TlErS2 in #166 by r2SCAN+rVV10 → atomic volume 25.1 Å³ per atom [experimental value: volume = 25.43 Å³/atom (diffraction)]
NaLi2Mg2SbO6 in #12 by r2SCAN meta-GGA → energy above the convex hull 22 meV/atom, cohesive energy of the solid 4.58 eV/atom, density ρ 4.16 g/cm3, formation enthalpy with spin-orbit coupling -2.302 eV/atom